GFN1-xTB (tight binding) gives ordered In0.4Ga0.6P [No. 160] an elastic tensor component C44 of 28.85 GPa.
revPBE predicts that FeNi [No. 156] has a density of states within about 0.2 eV of the Fermi energy of 0.907 states/eV per atom, a spin polarisation in the vicinity of the Fermi level of -60.57 % and a largest local spin magnetic moment μ_spin of 2.600 μB. In experiments on FeNi (alloy, Fm-3m), the ordered moment is 2.6 μB (for Fe, neutron diffuse scattering).
PBE predicts that wurtzite AlAs (remark: without LO-TO splitting) has a highest optical phonon frequency at Γ of 349 cm⁻¹. In the lab, AlAs (zinc blende, F-43m) shows a highest zone-centre phonon of 363 cm⁻¹ (Raman).
PBEsol gives WPN3 [No. 38] (+2% biaxial strain in the (010) plane, other dimensions held) a strain energy per atom of 17.59 meV per atom and a direction-averaged in-plane stress σip (positive for tension) of 10.39 GPa.
PBEsol predicts that RuCoNiSi6 [No. 44] has a density of states within about 0.2 eV of the Fermi energy of 0.332 states/eV per atom.
PBE gives TaNb2CO2 [No. 8] (on the lattice of TaNb2CN2) an avg. NN distance rNN of 2.211 Å and an average O-site bond length (6 nearest neighbors) of 2.261 Å.
PET-MAD-S 1.6 (machine-learned potential) predicts that GeNiSi [No. 216] (+1% biaxial strain in the (001) plane) has a V/N of 14.2 A^3/atom.
PBE predicts that a sheet of ordered Cd0.5Zn0.5Cl2 (+3% biaxial strain in its plane) has an avg. NN distance rNN of 2.534 Å, a thickness excluding van der Waals radii of 2.875 Å, a minimum first-shell distance around Cd of 2.661 Å and a longest Cd bond length in the first coordination shell of 2.760 Å.
PBEsol predicts that ordered LaCl1.5Br1.5 [No. 6] has a unit cell dimension a of 7.472 Å, a cell length b of 4.376 Å, a lattice parameter c of 7.736 Å, a density of 4.644 g/cm^3, an avg. NN distance rNN of 2.968 Å and a cell angle beta (conventional cell) of 118.1 deg.
rev-vdW-DF2 gives SnReS4 [No. 10] a formation energy per atom of -0.40 eV/atom.
PBEsol predicts that ordered SrHf0.5Ti0.5O3 [No. 123] (-0.5% biaxial strain in the (100) plane) has a V/N of 12.7 A^3/atom.
PET-OMAD-S (machine-learned potential) gives AuCuSn2 [No. 164] (-3.6% uniaxial strain along [0001]) a V/N of 20.0 A^3/atom.
PBE predicts that Ta2NbCo9 [No. 164] (+2% biaxial strain in the (10-10) plane, other dimensions held) has an avg. NN distance rNN of 2.581 Å, a minimum first-shell distance around Ta of 2.581 Å and a longest Ta bond length in the first coordination shell of 2.619 Å.
PBE gives ZnAuAlO4 [R3m] (remark: doubtful: it includes the strain energy of another functional's geometry) a formation energy per atom of -1.29 eV/atom.
PET-OMat-S (machine-learned potential) gives Cd2ZnS2Se [No. 44] (+2% uniaxial strain along [100]) a V/N of 25.4 A^3/atom.
PBE gives NbW3 [No. 221] a formation energy per atom of 0.48 eV/atom.
LDA gives VOCl [No. 59] (+2.25% biaxial strain in the (001) plane) (remark: doubtful: it relaxed to a cell whose proportions differ from the given one's by over 8%) a largest local spin magnetic moment μ_spin of 2.066 μB, a strain energy per atom of 10.48 meV per atom and a direction-averaged in-plane stress σip (positive for tension) of 5.060 GPa. Experiment gives VOCl (Pmmn) an ordered moment of 1.3 μB (for V, roughly, at 2 K, by neutron diffraction, on a powder).
PBE+D3(BJ) predicts that NaHZnSiO4 [No. 19] (+2.25% biaxial strain in the (100) plane) has a me* of 0.44 m_e.
PET-MAD-S 1.6 (machine-learned potential) predicts that NaAgO [No. 139] (-2% uniaxial strain along [001]) has a V/N of 16.7 A^3/atom. In the lab, unstrained NaAgO (I4/mmm) shows a volume of 17.43 Å³/atom (diffraction).
PBEsol+U gives ordered Hf0.5Ti0.5SiO4 [No. 71] a V/N of 9.7 A^3/atom.
PBE predicts that AlBiO4 [No. 152] has a formation energy per atom of -1.48 eV/atom.
HSE06 predicts that Zr3VO8 [No. 221] (at 8 GPa) has a largest local spin magnetic moment μ_spin of 0.990 μB.
PET-OMat-S (machine-learned potential) predicts that Al2PdAu [Fm-3m] has a VRH shear modulus G of 19.74 GPa, a Hill-averaged Young's modulus of 56.55 GPa, an elastic tensor component C11 of 145.6 GPa, an elastic tensor component C12 of 136.9 GPa, an elastic tensor component C44 of 46.97 GPa and a Voigt-Reuss-Hill Poisson ratio ν_VRH of 0.433.
AM05 gives Cr2SbTe [No. 187] a density of states within about 0.2 eV of the Fermi energy of 0.614 states/eV per atom, a mean Fermi velocity ⟨vF⟩ of 4.056 10⁵ m/s, a spin polarisation in the vicinity of the Fermi level of 28.45 % and a largest local spin magnetic moment μ_spin of 2.839 μB.